Relaxed structures from a DFT study of Sc on Te's site in TeO2 (P41212)

They can include metastable forms and reference structures, such as a clean host or a free molecule. Learned potentials proposed many of the starting structures, and made any amorphous part.

A periodic cell (O32ScTe15, charge -1), relaxed in r2SCAN with forces of up to 0.23 eV/Å left:
48
Lattice="-9.6885 0 0 0 -9.6885 0 -4.8443 -4.8443 7.7035" pbc="T T T"
Te -9.531 -4.736 0.016
Te -4.69 -4.686 0.014
Sc -9.526 -9.491 0.096
O -7.962 -5.988 0.537
O -8.081 -1.241 0.523
O -3.059 -1.116 0.459
O -3.105 -5.983 0.55
O -4.18 -8.404 1.395
O -9.011 -3.626 1.447
O -4.127 -3.512 1.378
O -8.909 -8.354 1.539
Te -2.57 -7.135 1.948
Te -7.427 -2.309 1.888
Te -2.516 -2.243 1.87
Te -7.453 -7.159 1.955
O -10.808 -10.307 2.24
O -6.122 -10.355 2.442
O -10.895 -5.569 2.429
O -6.035 -5.453 2.468
O -8.519 -11.47 3.335
O -3.614 -11.365 3.288
O -3.663 -6.589 3.376
O -8.441 -6.515 3.436
Te -9.77 -9.851 3.796
Te -4.993 -9.846 3.861
Te -9.831 -4.974 3.868
Te -4.983 -4.941 3.918
O -11.443 -8.54 4.325
O -11.47 -3.727 4.317
O -6.578 -8.546 4.416
O -6.628 -3.733 4.399
O -10.36 -10.965 5.155
O -5.482 -11.027 5.245
O -10.37 -6.114 5.273
O -5.488 -6.084 5.359
Te -11.976 -7.424 5.742
Te -12.082 -12.359 5.769
Te -7.157 -12.294 5.819
Te -7.108 -7.385 5.804
O -8.519 -4.154 6.242
O -13.289 -9.012 6.289
O -8.407 -8.989 6.313
O -13.297 -4.077 6.251
O -6.143 -12.95 7.227
O -10.88 -12.83 7.178
O -10.866 -7.968 7.173
O -6.003 -7.919 7.242
Te -9.599 -14.369 7.697

A periodic cell (O32ScTe15, charge +1), relaxed in r2SCAN with forces of up to 0.19 eV/Å left:
48
Lattice="-9.6885 0 0 0 -9.6885 0 -4.8443 -4.8443 7.7035" pbc="T T T"
Te -9.527 -4.709 0.02
Te -4.684 -4.704 0.032
Sc -9.744 -9.683 0.495
O -8.026 -6.046 0.535
O -3.067 -5.938 0.549
O -2.911 -1.042 0.511
O -8.12 -1.183 0.552
O -4.199 -8.351 1.385
O -4.148 -3.459 1.37
O -8.988 -3.601 1.454
O -9.021 -8.382 1.761
Te -2.559 -7.112 1.929
Te -7.388 -2.297 1.871
Te -2.556 -2.314 1.869
Te -7.482 -7.174 1.96
O -10.679 -10.378 2.337
O -6.063 -10.335 2.323
O -10.887 -5.585 2.433
O -5.974 -5.509 2.385
O -3.561 -11.305 3.294
O -8.349 -11.447 3.437
O -3.601 -6.62 3.396
O -8.387 -6.42 3.457
Te -5 -9.776 3.767
Te -9.714 -9.793 3.868
Te -9.823 -5.01 3.878
Te -4.981 -5.019 3.878
O -11.401 -8.625 4.344
O -6.621 -3.736 4.277
O -6.644 -8.595 4.368
O -11.628 -3.808 4.433
O -5.503 -11.019 5.106
O -10.341 -11.077 5.176
O -10.338 -6.171 5.266
O -5.532 -6.187 5.257
Te -7.091 -12.205 5.6
Te -11.924 -12.155 5.696
Te -11.957 -7.47 5.751
Te -7.111 -7.408 5.769
O -13.261 -9.049 6.281
O -8.436 -9.044 6.297
O -8.39 -4.073 6.296
O -4.523 -13.477 6.421
O -5.768 -12.901 6.979
O -10.998 -12.929 7.149
O -10.867 -7.98 7.195
O -5.998 -7.913 7.221
Te -9.509 -14.359 7.683

A periodic cell (O32ScTe15, charge +3), relaxed in r2SCAN with forces of up to 0.22 eV/Å left:
48
Lattice="-9.6885 0 0 0 -9.6885 0 -4.8443 -4.8443 7.7035" pbc="T T T"
Te -9.501 -4.712 0.005
O -7.779 -5.883 0.443
O -3.002 -1.128 0.422
O -8.743 -8.439 0.626
O -3.178 -5.996 0.564
O -8.283 -1.286 0.56
O -4.142 -8.459 1.445
O -4.18 -3.494 1.391
O -9.014 -3.703 1.518
Te -7.246 -6.957 1.906
Te -7.496 -2.29 1.911
Te -2.61 -2.324 1.867
Te -2.623 -7.089 2.001
O -10.747 -10.254 2.147
O -6.181 -10.377 2.436
O -11.116 -5.451 2.499
O -6.056 -5.5 2.524
O -8.659 -6.647 3.085
O -3.604 -11.373 3.314
O -8.583 -11.461 3.378
O -3.761 -6.623 3.445
Te -9.769 -9.801 3.707
Te -9.875 -5.032 3.85
Te -5.03 -9.875 3.852
Te -4.956 -4.927 3.987
O -11.465 -8.604 4.252
O -6.618 -3.745 4.32
O -6.527 -8.452 4.39
O -11.489 -3.817 4.614
O -10.343 -10.9 5.171
O -10.29 -6.274 5.201
O -5.533 -11.031 5.263
O -5.407 -5.906 5.55
Te -11.932 -7.464 5.696
Te -7.135 -12.345 5.786
Te -11.799 -12.089 5.789
Te -7.166 -7.45 5.833
O -8.55 -4.172 6.183
O -13.303 -8.984 6.253
O -8.336 -9.02 6.31
O -13.288 -13.585 7.08
O -6.128 -13.134 7.133
O -10.841 -8.022 7.134
O -10.729 -12.621 7.255
O -5.971 -7.835 7.281
Te -9.561 -14.348 7.695
Te -9.522 -9.521 7.7
Sc -5.221 -5.229 7.702

A periodic cell (O32ScTe15, atomic moments summing to 0.9 μB), relaxed in r2SCAN with forces of up to 0.21 eV/Å left:
48
Lattice="-9.6885 0 0 0 -9.6885 0 -4.8443 -4.8443 7.7035" pbc="T T T"
Te -9.545 -4.734 0
O -3.117 -5.987 0.548
O -8.09 -1.266 0.473
O -3.091 -1.141 0.474
O -8.018 -6.043 0.555
O -4.204 -8.406 1.397
O -9.007 -3.648 1.443
O -4.159 -3.534 1.396
O -8.869 -8.468 1.553
Te -7.446 -2.303 1.874
Te -2.543 -2.271 1.889
Te -7.484 -7.177 1.974
Te -2.584 -7.13 1.955
O -10.872 -10.314 2.25
O -6.135 -10.358 2.434
O -10.915 -5.566 2.42
O -6.085 -5.557 2.531
O -8.556 -11.447 3.306
O -3.634 -11.408 3.329
O -8.509 -6.592 3.446
O -3.671 -6.59 3.397
Te -9.804 -9.842 3.759
Te -5.002 -9.848 3.849
Te -9.833 -4.99 3.85
Te -4.995 -4.961 3.94
O -11.432 -8.516 4.303
O -11.437 -3.669 4.254
O -6.564 -8.481 4.369
O -6.602 -3.714 4.394
O -10.401 -10.932 5.166
O -5.512 -10.982 5.263
O -10.407 -6.073 5.28
O -5.47 -6.031 5.446
Te -12.025 -12.329 5.723
Te -11.973 -7.428 5.744
Te -7.145 -12.292 5.825
Te -7.116 -7.388 5.808
O -13.313 -4.027 6.146
O -13.252 -9.046 6.301
O -8.379 -9.004 6.302
O -8.494 -4.162 6.256
O -10.89 -12.862 7.143
O -6.11 -12.937 7.226
O -10.831 -7.963 7.152
O -5.987 -7.934 7.224
Sc -14.362 -14.362 7.703
Te -9.581 -14.388 7.698
Te -9.528 -9.529 7.701

A periodic cell (O32ScTe15, charge +2, atomic moments summing to 0.8 μB), relaxed in r2SCAN with forces of up to 0.51 eV/Å left:
48
Lattice="-9.6885 0 0 0 -9.6885 0 -4.8443 -4.8443 7.7035" pbc="T T T"
Te -9.501 -4.723 0.007
O -7.761 -5.874 0.441
O -3 -1.145 0.422
O -8.762 -8.444 0.616
O -3.141 -5.978 0.553
O -8.289 -1.296 0.554
O -4.126 -8.45 1.424
O -4.173 -3.513 1.396
O -9.04 -3.695 1.51
Te -7.23 -6.944 1.907
Te -7.489 -2.306 1.896
Te -2.605 -2.337 1.868
Te -2.615 -7.073 1.999
O -10.75 -10.263 2.151
O -6.186 -10.359 2.441
O -6.093 -5.458 2.549
O -11.141 -5.412 2.524
O -8.678 -6.641 3.046
O -3.605 -11.385 3.305
O -8.578 -11.471 3.361
O -3.808 -6.612 3.401
Te -9.751 -9.806 3.7
Te -5.026 -9.871 3.849
Te -9.868 -5.024 3.85
Te -4.959 -4.908 3.997
O -11.455 -8.653 4.298
O -6.626 -3.737 4.337
O -6.54 -8.449 4.395
O -11.485 -3.836 4.655
O -10.3 -10.939 5.149
O -10.256 -6.297 5.175
O -5.515 -11.032 5.257
O -5.416 -5.906 5.547
Te -11.916 -7.461 5.7
Te -7.15 -12.336 5.802
Te -11.788 -12.074 5.792
Te -7.182 -7.449 5.831
O -8.541 -4.198 6.189
O -13.295 -8.971 6.274
O -8.356 -9.017 6.304
O -13.289 -13.605 7.084
O -6.141 -13.137 7.143
O -10.822 -7.988 7.145
O -10.718 -12.604 7.258
O -5.988 -7.84 7.277
Te -9.569 -14.346 7.693
Te -9.532 -9.534 7.702
Sc -5.232 -5.234 7.701

A periodic cell (O32ScTe15, charge +3), relaxed in r2SCAN with forces of up to 0.23 eV/Å left:
48
Lattice="-9.6885 0 0 0 -9.6885 0 -4.8443 -4.8443 7.7035" pbc="T T T"
Te -9.565 -4.743 0.145
O -7.911 -1.502 0.181
O -3.367 -1.495 0.346
O -3.058 -6.117 0.561
O -8.165 -6.203 0.71
O -3.823 -8.554 1.485
O -4.278 -3.823 1.545
O -1.211 -10.528 1.614
O -9.02 -3.67 1.599
O -8.98 -8.814 1.705
Te -2.692 -2.469 1.821
Te -7.413 -2.346 1.961
Te -2.755 -7.049 2.137
Te -7.441 -7.158 2.171
O -6.146 -10.415 2.461
O -11.114 -5.655 2.577
O -6.358 -5.531 2.707
Te -9.991 -9.7 3.008
O -8.654 -11.167 3.093
O -11.388 -8.262 3.131
O -3.604 -11.426 3.286
O -8.711 -6.855 3.534
O -3.941 -6.652 3.477
Te -4.997 -9.892 3.877
Te -9.884 -5.087 3.997
Te -5.119 -4.849 3.969
O -11.199 -3.526 4.341
O -6.676 -3.523 4.328
O -6.488 -8.486 4.43
O -10.33 -9.962 4.762
O -5.462 -10.984 5.345
O -10.477 -5.991 5.536
O -5.506 -5.789 5.585
Te -11.969 -12.353 5.844
Te -7.113 -12.212 5.897
Te -7.132 -7.464 5.895
Te -12.112 -7.312 6.236
O -8.339 -4.229 6.281
O -13.099 -4.097 6.276
O -8.195 -9.066 6.5
O -13.103 -9.021 6.574
O -6 -12.914 7.218
O -10.638 -12.688 7.157
O -5.848 -7.861 7.231
O -10.72 -7.934 7.31
Sc -4.847 -4.848 7.441
Te -9.485 -14.361 7.686
Te -9.555 -9.587 7.661

A periodic cell (O32ScTe15, charge +3), relaxed in HSE06 with forces of up to 0.48 eV/Å left:
48
Lattice="-9.6885 0 0 0 -9.6885 0 -4.8443 -4.8443 7.7035" pbc="T T T"
Te -9.451 -4.717 0.025
O -2.906 -1.141 0.449
O -7.851 -5.924 0.521
O -3.137 -5.928 0.58
O -8.432 -1.248 0.567
O -8.778 -8.456 0.656
O -4.155 -8.389 1.381
O -4.202 -3.477 1.377
O -9.03 -3.677 1.518
Te -2.642 -2.378 1.885
Te -7.543 -2.249 1.865
Te -2.634 -7.047 1.998
Te -7.184 -6.878 2.006
O -10.756 -10.306 2.177
O -6.204 -10.349 2.431
O -11.03 -5.483 2.486
O -6.033 -5.435 2.522
O -8.564 -6.605 3.203
O -3.615 -11.384 3.305
O -8.567 -11.453 3.381
O -3.768 -6.551 3.414
Te -9.746 -9.814 3.674
Te -5.053 -9.898 3.844
Te -9.851 -5.004 3.851
Te -4.952 -4.894 4.022
O -11.4 -8.624 4.28
O -6.609 -3.734 4.304
O -6.539 -8.457 4.385
O -11.483 -3.751 4.512
O -10.293 -10.909 5.16
O -10.317 -6.2 5.205
O -5.51 -11.053 5.252
O -5.441 -5.914 5.512
Te -11.744 -12.045 5.695
Te -11.89 -7.483 5.693
Te -7.09 -12.394 5.817
Te -7.223 -7.487 5.805
O -8.528 -4.184 6.178
O -13.237 -8.999 6.309
O -8.319 -9.048 6.312
O -6.069 -13.289 7.094
O -10.773 -7.989 7.112
O -13.373 -13.564 7.226
O -10.797 -12.718 7.18
O -5.985 -7.747 7.242
Te -9.56 -14.305 7.674
Te -9.518 -9.521 7.697
Sc -5.506 -5.531 7.692

A periodic cell (O32ScTe15, charge +3, net moment 2 μB), relaxed in HSE06 with forces of up to 0.16 eV/Å left:
48
Lattice="-9.6885 0 0 0 -9.6885 0 -4.8443 -4.8443 7.7035" pbc="T T T"
Te -9.443 -4.732 0.027
O -7.83 -5.921 0.545
O -2.93 -1.162 0.451
O -3.137 -5.921 0.584
O -8.475 -1.248 0.561
O -8.745 -8.411 0.663
O -4.159 -8.387 1.377
O -4.212 -3.491 1.382
O -9.043 -3.682 1.515
Te -7.564 -2.238 1.845
Te -2.656 -2.394 1.887
Te -2.634 -7.047 1.998
Te -7.141 -6.853 2.034
O -10.763 -10.292 2.172
O -6.202 -10.357 2.429
O -11.016 -5.501 2.481
O -6.013 -5.393 2.53
O -8.53 -6.591 3.229
O -3.616 -11.393 3.31
O -8.575 -11.447 3.364
O -3.768 -6.544 3.412
Te -9.74 -9.799 3.658
Te -5.058 -9.907 3.846
Te -9.841 -5.006 3.848
Te -4.936 -4.879 4.04
O -11.401 -8.628 4.282
O -6.604 -3.737 4.322
O -6.545 -8.467 4.38
O -11.462 -3.732 4.479
O -10.266 -10.897 5.151
O -10.326 -6.2 5.203
O -5.511 -11.056 5.259
O -5.435 -5.92 5.512
Te -11.723 -12.024 5.665
Te -11.889 -7.484 5.692
Te -7.086 -12.411 5.839
Te -7.242 -7.508 5.8
O -8.54 -4.198 6.18
O -8.339 -9.061 6.303
O -13.234 -9.001 6.313
O -6.098 -13.331 7.114
O -10.769 -7.988 7.11
O -13.333 -13.515 7.232
O -10.792 -12.704 7.155
O -6.006 -7.772 7.237
Te -9.576 -14.303 7.674
Te -9.528 -9.53 7.698
Sc -5.553 -5.566 7.687

A periodic cell (O32ScTe15, charge +2, net moment 1 μB), relaxed in HSE06 with forces of up to 0.24 eV/Å left:
48
Lattice="-9.6885 0 0 0 -9.6885 0 -4.8443 -4.8443 7.7035" pbc="T T T"
Te -9.473 -4.707 0.009
O -3.011 -1.148 0.422
O -7.774 -5.874 0.452
O -8.303 -1.309 0.534
O -8.754 -8.462 0.611
O -3.154 -5.968 0.558
O -4.117 -8.443 1.419
O -4.171 -3.514 1.393
O -9.027 -3.697 1.514
Te -7.24 -6.922 1.917
Te -7.514 -2.284 1.884
Te -2.629 -2.327 1.855
Te -2.634 -7.055 1.997
O -10.741 -10.268 2.136
O -6.185 -10.372 2.442
O -11.128 -5.428 2.522
O -6.1 -5.469 2.568
O -8.672 -6.629 3.06
O -3.608 -11.377 3.293
O -8.576 -11.458 3.357
O -3.804 -6.589 3.399
Te -9.767 -9.822 3.685
Te -5.045 -9.89 3.85
Te -9.873 -5.029 3.85
Te -4.977 -4.923 4.013
O -11.433 -8.649 4.299
O -6.614 -3.733 4.341
O -6.531 -8.453 4.406
O -11.473 -3.829 4.641
O -10.312 -10.946 5.13
O -10.271 -6.285 5.177
O -5.527 -11.031 5.257
O -5.422 -5.898 5.561
Te -11.898 -7.479 5.701
Te -7.128 -12.36 5.814
Te -11.766 -12.085 5.782
Te -7.17 -7.473 5.844
O -8.542 -4.184 6.185
O -13.287 -8.961 6.279
O -8.357 -9.014 6.307
O -13.306 -13.598 7.088
O -10.812 -7.999 7.141
O -6.153 -13.15 7.164
O -10.718 -12.618 7.247
O -5.991 -7.852 7.278
Te -9.551 -14.318 7.691
Te -9.522 -9.523 7.701
Sc -5.225 -5.228 7.7

A periodic cell (O32ScTe15, charge +1), relaxed in HSE06 with forces of up to 0.24 eV/Å left:
48
Lattice="-9.6885 0 0 0 -9.6885 0 -4.8443 -4.8443 7.7035" pbc="T T T"
Te -9.514 -4.699 0.023
Te -4.671 -4.69 0.042
Sc -9.715 -9.661 0.504
O -8.031 -6.041 0.537
O -2.923 -1.033 0.506
O -3.078 -5.936 0.566
O -8.137 -1.174 0.566
O -4.186 -8.343 1.381
O -4.137 -3.448 1.37
O -8.98 -3.601 1.452
O -9.017 -8.365 1.744
Te -2.567 -7.099 1.94
Te -7.412 -2.281 1.879
Te -2.575 -2.292 1.859
Te -7.501 -7.164 1.952
O -10.671 -10.353 2.318
O -6.061 -10.346 2.336
O -10.881 -5.6 2.438
O -5.954 -5.512 2.396
O -3.555 -11.291 3.284
O -8.371 -11.43 3.427
O -3.596 -6.61 3.401
O -8.388 -6.413 3.442
Te -5.014 -9.793 3.776
Te -9.732 -9.798 3.857
Te -9.826 -5.033 3.875
Te -4.989 -5.032 3.89
O -6.616 -3.744 4.281
O -11.383 -8.629 4.359
O -6.639 -8.613 4.374
O -11.614 -3.804 4.426
O -5.51 -11.028 5.111
O -10.358 -11.066 5.166
O -5.543 -6.212 5.242
O -10.341 -6.176 5.261
Te -7.077 -12.227 5.599
Te -11.903 -12.168 5.682
Te -11.937 -7.482 5.756
Te -7.095 -7.43 5.767
O -13.256 -9.034 6.294
O -8.442 -9.045 6.304
O -8.402 -4.058 6.293
O -4.544 -13.499 6.437
O -5.775 -12.929 6.968
O -10.992 -12.936 7.13
O -10.866 -7.987 7.202
O -6.004 -7.933 7.216
Te -9.499 -14.334 7.683

A periodic cell (O32ScTe15, charge -1), relaxed in HSE06 with forces of up to 0.25 eV/Å left:
48
Lattice="-9.6885 0 0 0 -9.6885 0 -4.8443 -4.8443 7.7035" pbc="T T T"
Te -9.512 -4.72 0.02
Te -4.673 -4.668 0.015
Sc -9.513 -9.476 0.097
O -7.976 -5.989 0.541
O -3.116 -5.983 0.548
O -8.099 -1.237 0.518
O -3.066 -1.116 0.458
O -4.171 -8.406 1.391
O -4.118 -3.511 1.378
O -8.91 -8.347 1.534
O -9.002 -3.626 1.45
Te -2.587 -7.119 1.945
Te -7.455 -2.286 1.884
Te -2.534 -2.227 1.865
Te -7.475 -7.151 1.956
O -10.807 -10.319 2.245
O -6.122 -10.372 2.447
O -10.898 -5.582 2.432
O -6.033 -5.457 2.469
O -8.517 -11.457 3.339
O -3.615 -11.352 3.281
O -3.662 -6.577 3.371
O -8.446 -6.506 3.43
Te -9.786 -9.862 3.795
Te -5.008 -9.86 3.862
Te -9.846 -4.989 3.867
Te -5.002 -4.96 3.915
O -11.432 -8.534 4.329
O -11.459 -3.728 4.32
O -6.563 -8.546 4.422
O -6.616 -3.731 4.394
O -10.362 -10.956 5.153
O -5.494 -11.025 5.243
O -10.385 -6.112 5.271
O -5.499 -6.079 5.359
Te -11.96 -7.441 5.746
Te -12.072 -12.379 5.768
Te -7.129 -12.324 5.823
Te -7.092 -7.401 5.806
O -8.516 -4.141 6.241
O -13.286 -9.001 6.297
O -8.403 -8.983 6.315
O -13.289 -4.079 6.257
O -6.133 -12.964 7.232
O -10.882 -12.848 7.174
O -10.864 -7.977 7.173
O -6.001 -7.93 7.239
Te -9.58 -14.351 7.693

A periodic cell (O32ScTe15, net moment 1 μB), relaxed in HSE06 with forces of up to 0.27 eV/Å left:
48
Lattice="-9.6885 0 0 0 -9.6885 0 -4.8443 -4.8443 7.7035" pbc="T T T"
Te -9.533 -4.713 0.002
O -3.128 -5.99 0.546
O -8.108 -1.256 0.465
O -3.097 -1.143 0.471
O -8.024 -6.038 0.553
O -4.193 -8.411 1.393
O -9 -3.646 1.445
O -4.149 -3.535 1.395
O -8.856 -8.458 1.551
Te -2.602 -7.119 1.949
Te -7.482 -2.272 1.868
Te -2.565 -2.255 1.885
Te -7.506 -7.159 1.969
O -10.87 -10.32 2.247
O -6.136 -10.373 2.439
O -10.919 -5.582 2.424
O -6.074 -5.577 2.533
O -8.561 -11.432 3.311
O -3.633 -11.393 3.323
O -8.507 -6.572 3.437
O -3.668 -6.581 3.392
Te -9.828 -9.852 3.756
Te -5.016 -9.861 3.85
Te -9.852 -5.006 3.851
Te -5.006 -4.986 3.945
O -11.426 -8.514 4.307
O -11.42 -3.666 4.263
O -6.549 -8.479 4.375
O -6.587 -3.72 4.388
O -10.42 -10.922 5.163
O -5.527 -10.983 5.259
O -10.423 -6.076 5.276
O -5.475 -6.031 5.45
Te -12.006 -12.351 5.73
Te -11.962 -7.448 5.749
Te -7.115 -12.328 5.83
Te -7.1 -7.41 5.812
O -13.303 -4.016 6.149
O -13.257 -9.036 6.305
O -8.379 -8.995 6.303
O -8.491 -4.155 6.253
O -10.884 -12.868 7.147
O -6.1 -12.955 7.234
O -10.834 -7.975 7.154
O -5.989 -7.941 7.228
Te -9.559 -14.377 7.696
Sc -14.344 -14.345 7.702
Te -9.512 -9.513 7.701

A periodic cell (O32ScTe15, charge +3), relaxed in HSE06 with forces of up to 0.18 eV/Å left:
48
Lattice="-9.6885 0 0 0 -9.6885 0 -4.8443 -4.8443 7.7035" pbc="T T T"
Te -9.551 -4.738 0.163
O -7.91 -1.524 0.173
O -3.389 -1.491 0.351
O -3.059 -6.142 0.571
O -8.165 -6.189 0.739
O -3.813 -8.544 1.475
O -4.266 -3.831 1.535
O -1.206 -10.539 1.598
O -9.01 -3.668 1.605
O -8.97 -8.817 1.695
Te -2.72 -2.458 1.813
Te -7.43 -2.336 1.957
Te -2.763 -7.049 2.142
Te -7.449 -7.137 2.193
O -6.15 -10.431 2.46
O -11.137 -5.658 2.584
O -6.345 -5.547 2.731
Te -9.996 -9.693 2.967
O -8.663 -11.157 3.069
O -11.37 -8.25 3.067
O -3.613 -11.414 3.269
O -8.711 -6.835 3.542
O -3.935 -6.653 3.475
Te -5.016 -9.903 3.87
Te -9.921 -5.094 4.001
Te -5.124 -4.857 3.989
O -6.653 -3.537 4.343
O -6.472 -8.484 4.442
O -11.213 -3.531 4.363
O -10.321 -9.928 4.703
O -5.476 -10.984 5.329
O -10.509 -5.987 5.532
O -5.488 -5.781 5.599
Te -11.966 -12.361 5.858
Te -7.099 -12.226 5.899
Te -7.114 -7.491 5.906
Te -12.107 -7.332 6.248
O -8.34 -4.211 6.291
O -13.095 -4.088 6.296
O -8.193 -9.06 6.502
O -13.104 -9.025 6.592
O -5.99 -12.924 7.207
O -10.632 -12.672 7.158
O -5.845 -7.887 7.236
O -10.718 -7.963 7.306
Sc -4.836 -4.828 7.436
Te -9.483 -14.334 7.69
Te -9.542 -9.583 7.659

A periodic cell (O32ScTe15, charge +3), relaxed in DD-RSH-CAM with forces of up to 0.38 eV/Å left:
48
Lattice="-9.6885 0 0 0 -9.6885 0 -4.8443 -4.8443 7.7035" pbc="T T T"
Te -9.419 -4.704 0.034
O -2.917 -1.144 0.467
O -8.742 -8.43 0.56
O -7.858 -5.899 0.566
O -3.156 -5.877 0.636
O -8.482 -1.228 0.591
O -4.131 -8.356 1.342
O -4.217 -3.457 1.346
O -9.034 -3.658 1.503
Te -2.689 -2.375 1.877
Te -7.591 -2.221 1.857
Te -2.652 -7.015 2.01
Te -7.196 -6.842 2.033
O -10.769 -10.3 2.18
O -6.239 -10.368 2.463
O -11.037 -5.497 2.512
O -6.057 -5.439 2.573
O -8.574 -6.588 3.202
O -3.655 -11.377 3.273
O -8.598 -11.441 3.353
O -3.791 -6.529 3.396
Te -9.759 -9.822 3.651
Te -5.085 -9.931 3.85
Te -9.86 -5.017 3.85
Te -4.973 -4.912 4.046
O -11.375 -8.639 4.301
O -6.597 -3.756 4.342
O -6.531 -8.5 4.426
O -11.437 -3.74 4.499
O -10.288 -10.909 5.12
O -5.523 -11.086 5.234
O -10.337 -6.2 5.183
O -5.452 -5.925 5.514
Te -11.69 -12.047 5.666
Te -11.858 -7.498 5.687
Te -7.066 -12.439 5.839
Te -7.22 -7.532 5.819
O -8.503 -4.192 6.194
O -8.301 -9.061 6.352
O -13.2 -8.975 6.355
O -6.071 -13.33 7.103
O -10.746 -12.707 7.133
O -10.722 -8.002 7.061
O -13.288 -13.572 7.178
O -5.99 -7.756 7.231
Te -9.546 -14.268 7.666
Te -9.514 -9.514 7.7
Sc -5.553 -5.558 7.699

A periodic cell (O32ScTe15, charge +2, net moment 1 μB), relaxed in DD-RSH-CAM with forces of up to 0.28 eV/Å left:
48
Lattice="-9.6885 0 0 0 -9.6885 0 -4.8443 -4.8443 7.7035" pbc="T T T"
Te -9.441 -4.694 0.017
O -3.022 -1.13 0.444
O -7.785 -5.853 0.498
O -8.759 -8.459 0.595
O -3.169 -5.922 0.605
O -8.312 -1.305 0.553
O -4.105 -8.401 1.378
O -4.17 -3.483 1.357
O -9.017 -3.68 1.498
Te -2.66 -2.311 1.849
Te -7.263 -6.898 1.941
Te -7.532 -2.278 1.883
Te -2.657 -7.024 2.005
O -10.737 -10.266 2.128
O -6.217 -10.383 2.471
O -11.134 -5.445 2.546
O -6.135 -5.495 2.628
O -8.688 -6.606 3.056
O -8.595 -11.451 3.325
O -3.643 -11.36 3.257
O -3.826 -6.56 3.379
Te -9.78 -9.845 3.666
Te -5.07 -9.915 3.85
Te -9.887 -5.043 3.849
Te -4.999 -4.936 4.031
O -11.404 -8.672 4.32
O -6.514 -8.489 4.443
O -6.606 -3.753 4.374
O -11.45 -3.846 4.644
O -10.338 -10.981 5.069
O -5.539 -11.063 5.227
O -10.289 -6.291 5.152
O -5.42 -5.894 5.569
Te -11.868 -7.502 5.694
Te -7.122 -12.379 5.816
Te -11.742 -12.108 5.758
Te -7.154 -7.504 5.849
O -8.525 -4.174 6.201
O -8.326 -9.013 6.343
O -13.246 -8.95 6.321
O -13.302 -13.603 7.104
O -6.149 -13.159 7.145
O -10.766 -8.014 7.093
O -10.697 -12.629 7.201
O -5.973 -7.863 7.256
Te -9.538 -14.286 7.683
Te -9.505 -9.505 7.701
Sc -5.209 -5.211 7.701

A periodic cell (O32ScTe15, charge +1), relaxed in DD-RSH-CAM with forces of up to 0.16 eV/Å left:
48
Lattice="-9.6885 0 0 0 -9.6885 0 -4.8443 -4.8443 7.7035" pbc="T T T"
Te -9.491 -4.681 0.018
Te -4.657 -4.663 0.041
Sc -9.73 -9.638 0.54
O -2.939 -1.017 0.531
O -8.038 -6.007 0.566
O -3.103 -5.886 0.616
O -8.157 -1.149 0.601
O -4.128 -3.418 1.339
O -4.168 -8.323 1.351
O -8.975 -3.583 1.424
O -9.01 -8.315 1.729
Te -7.522 -7.139 1.947
Te -2.587 -7.071 1.935
Te -7.449 -2.258 1.884
Te -2.609 -2.279 1.853
O -10.676 -10.324 2.332
O -6.083 -10.365 2.37
O -5.966 -5.508 2.413
O -10.896 -5.614 2.462
O -3.571 -11.283 3.263
O -8.41 -11.423 3.398
O -3.615 -6.597 3.378
O -8.404 -6.399 3.419
Te -5.042 -9.83 3.789
Te -9.737 -9.81 3.857
Te -9.833 -5.057 3.868
Te -5.003 -5.056 3.89
O -6.607 -3.762 4.308
O -11.361 -8.656 4.388
O -6.621 -8.656 4.413
O -11.579 -3.806 4.427
O -10.37 -11.081 5.121
O -5.51 -11.074 5.094
O -10.358 -6.199 5.222
O -5.572 -6.246 5.195
Te -7.051 -12.263 5.62
Te -11.858 -12.185 5.666
Te -11.909 -7.502 5.75
Te -7.076 -7.46 5.767
O -13.221 -9.022 6.327
O -8.418 -9.039 6.335
O -8.374 -4.061 6.315
O -4.583 -13.534 6.456
O -5.799 -12.965 6.964
O -10.93 -12.928 7.089
O -10.83 -7.985 7.167
O -5.98 -7.942 7.185
Te -9.474 -14.314 7.683

A periodic cell (O32ScTe15, charge -1), relaxed in DD-RSH-CAM with forces of up to 0.11 eV/Å left:
48
Lattice="-9.6885 0 0 0 -9.6885 0 -4.8443 -4.8443 7.7035" pbc="T T T"
Te -9.49 -4.702 0.02
Te -4.65 -4.647 0.013
Sc -9.492 -9.45 0.096
O -3.07 -1.092 0.487
O -7.99 -5.956 0.574
O -3.125 -5.954 0.581
O -8.128 -1.221 0.557
O -4.105 -3.485 1.348
O -4.157 -8.378 1.355
O -9 -3.605 1.429
O -8.923 -8.301 1.519
Te -2.602 -7.093 1.948
Te -7.481 -2.277 1.895
Te -2.555 -2.204 1.867
Te -7.512 -7.129 1.955
O -10.831 -10.323 2.279
O -6.151 -10.388 2.477
O -10.924 -5.589 2.459
O -6.049 -5.461 2.495
O -8.547 -11.445 3.316
O -3.642 -11.342 3.254
O -3.679 -6.568 3.346
O -8.475 -6.493 3.407
Te -9.808 -9.876 3.797
Te -5.034 -9.888 3.862
Te -9.868 -5.01 3.866
Te -5.015 -4.979 3.912
O -11.445 -3.752 4.344
O -6.548 -8.571 4.447
O -11.42 -8.546 4.351
O -6.602 -3.757 4.421
O -10.373 -10.966 5.129
O -5.507 -11.053 5.216
O -10.393 -6.131 5.243
O -5.514 -6.104 5.32
Te -11.934 -7.456 5.745
Te -12.05 -12.416 5.769
Te -7.121 -12.346 5.816
Te -7.068 -7.428 5.804
O -13.252 -8.989 6.333
O -8.373 -8.977 6.342
O -13.243 -4.091 6.276
O -8.492 -4.139 6.266
O -10.851 -12.865 7.14
O -10.828 -7.984 7.137
O -6.115 -12.989 7.196
O -5.974 -7.936 7.206
Te -9.562 -14.332 7.692
